DFT results

Cs$_2$MgGeTe$_2$Se$_2$ (space group P$\bar{4}$2$_1$m)
functional: HSE06+D3
average volume per atom: 32.7 Å³ per atom

Ni$_3$Ga$_4$Sb (space group R3m)
functional: r²SCAN
average volume per atom: 15.1 Å³ per atom

Ba$_4$Sb$_2$O (space group P4/nmm)
functional: r²SCAN
average volume per atom: 36.6 Å³ per atom
measured: Ba4Sb2O (I4/mmm): volume = 33.55 Å³/atom (diffraction)

MnSbO$_4$ (space group Cmmm)
functional: r2SCAN+U
average volume per atom: 11.4 Å³ per atom

InBi (space group P4/nmm)
functional: LDA
average volume per atom: 28.5 Å³ per atom
measured: volume = 29.88 Å³/atom (diffraction)

MgIn3As3Te (space group R3m)
functional: r2SCAN+rVV10
average volume per atom: 29.4 Å³ per atom

NaNb6Ge6Sb6 (space group Amm2)
functional: r2SCAN+rVV10
average volume per atom: 20.0 Å³ per atom

KGeTaO$_5$ (space group P$\bar{1}$)
functional: r²SCAN
average volume per atom: 13.4 Å³ per atom
measured: KGeTaO5 (Pna21): volume = 15.31 Å³/atom (diffraction)

LaNi4B (space group P6/mmm)
functional: r²SCAN
average volume per atom: 12.9 Å³ per atom
measured: volume = 13.90 Å³/atom (diffraction)

Sr$_8$ZnIn$_{14}$GeSe$_{16}$S$_{16}$ (space group Pm)
functional: HSEsol
average volume per atom: 26.6 Å³ per atom

BiAuO$_2$ (space group P2/c)
functional: r²SCAN
average volume per atom: 19.2 Å³ per atom

SrZnHf$_2$O$_6$ (space group P$\bar{1}$)
functional: r²SCAN
average volume per atom: 13.6 Å³ per atom

Zr$_3$Ti$_2$Ge$_3$ (space group P6$_3$/mcm)
functional: r²SCAN
average volume per atom: 18.1 Å³ per atom

CaY6ThON7 (space group P4/mmm)
functional: r2SCAN+rVV10
average volume per atom: 14.9 Å³ per atom

CuNi$_2$Se$_6$ (space group P2$_1$/c)
functional: r²SCAN
average volume per atom: 18.5 Å³ per atom

Cs2InCr2HfSe8 (space group C2/m)
functional: r²SCAN
average volume per atom: 30.8 Å³ per atom

Sc7Zr11HgB34Bi (space group P3m1)
functional: r²SCAN
average volume per atom: 11.0 Å³ per atom

Nd$_2$NiO$_4$ (space group I4/mmm)
functional: r2SCAN+U
average volume per atom: 12.9 Å³ per atom
measured: volume = 12.96 Å³/atom (diffraction)

In$_5$Zr$_5$Nb$_4$N$_6$ (space group P3m1)
functional: r²SCAN
average volume per atom: 15.7 Å³ per atom

Y$_2$BiSb (space group P4/mmm)
functional: r²SCAN
average volume per atom: 30.8 Å³ per atom

Na$_2$PtSe$_2$ (space group Cmc2$_1$)
functional: r2SCAN+rVV10
average volume per atom: 22.0 Å³ per atom

Ga$_2$Ge$_2$O$_7$ (space group C2/c)
functional: r²SCAN
average volume per atom: 12.0 Å³ per atom

Li$_2$MnSc$_2$O$_5$ (space group C2/m)
functional: r2SCAN+U
average volume per atom: 10.2 Å³ per atom

Mn$_8$Si$_2$B$_3$ (space group Pmmn)
functional: r²SCAN
average volume per atom: 10.8 Å³ per atom